First-principles data

compound & space group & system & observed & functional & vL (polycrystal) [km/s] & polycrystalline transverse sound velocity [km/s] & ΘD (elastic) [K] \\
\hline
B20 iron monosilicide & - & - & Debye temperature = 690 K (from elastic constants, ultrasonic elastic constants) & DFT (PBEsol) & 8.204 & 4.769 & 712.3 \\
Cu3Au-type PdAu3 & - & - & - & CHGNet 0.3.0 (machine-learned potential) & 3.138 & 0.908 & 119.0 \\
purple plague (AuAl2) & Fm-3m, #225 & on the lattice of AuGa2 & unstrained AuAl2 (Fm-3m): Debye temperature = 192 K (from 197Au recoil-free fraction, Mössbauer recoil-free fraction) & PET-OMat-S (machine-learned potential) & 3.481 & 1.033 & 129.5 \\
MnTe2 (manganese ditelluride) & Pa-3, #205 & on the lattice of RuTe2 & - & PET-OMat-S (machine-learned potential) & 3.998 & 2.760 & 317.1 \\